DFT results

formula, space group, system, functional, remark, result, observed
ordered Sc0.5In0.125Al0.375N, C2/m, "neutral H interstitial, supercell size: 48 atoms, reference: pure elements", PBE, -, formation energy E_f 1.52 eV, -
Al5GaN6, P31m, "(10-10) surface, 9.4 Å film", PBE+D3, doubtful: it includes the strain energy of another functional's geometry, γ_surf 2.60 J m-2, -
Hg5Se4Te, I-4m2, -, PBEsol, -, atomic volume 30.1 Å³ per atom, -
Ca2CuO3 (dicalcium cuprate), Immm, "(010)-oriented surface, 3.8 Å thick", PBEsol, -, E_vac − E_F 4.05 eV, -
CuO (copper monoxide), P42/mmc, "(101)-oriented surface, 5.1 Å thick", PBE, -, E_vac − E_F 5.62 eV, "CuO (C2/c): work function 5.34 eV (photoelectric threshold of semiconductor, surface possibly not fully clean)"
HfSTe, P-6m2, "neutral Te-on-S antisite defect, supercell size: 24 atoms, reference: pure elements", PBE+D3(BJ), -, formation energy E_f 1.21 eV, -
LiFeAs, P4/nmm, "(100) surface, 5.7 Å film", PBEsol, -, average DOS within approximately ±0.2 eV of the Fermi level 0.672 states/eV per atom; DOS spin polarization near E_F -26.58 %; largest on-site spin moment 1.793 μ_B, -
MgCoO2, Pc, "neutral O vacancy (next to 3 Co and 1 Mg), supercell size: 32 atoms", HSE06, -, total spin magnetic moment of the cell 0.000 μ_B; largest on-site spin moment 2.452 μ_B, -
M'-type dysprosium orthotantalate, -, -, r2SCAN, not the ground state, atomic volume 12.3 Å³ per atom, volume 12.36 Å³/atom (diffraction)
wurtzite GaN, P63mc, under +2% of biaxial strain in the (0001) plane, PBEsol, -, cell length a 3.245 Å; unit-cell edge length c 5.136 Å, "unstrained GaN (P63mc): a = 3.189, c = 5.186 Å (300 K)"
Al2BP3, I-4m2, "neutral P self-interstitial, supercell size: 30 atoms", PBEsol, -, largest displacement magnitude among host-lattice atoms 0.964 Å, -
Li2Y, Fd-3m, -, r2SCAN, "doubtful: the average over energy may be far from the value at the Fermi level itself, and can even change the other way", average DOS within approximately ±0.4 eV of the Fermi level 0.844 states/eV per atom, -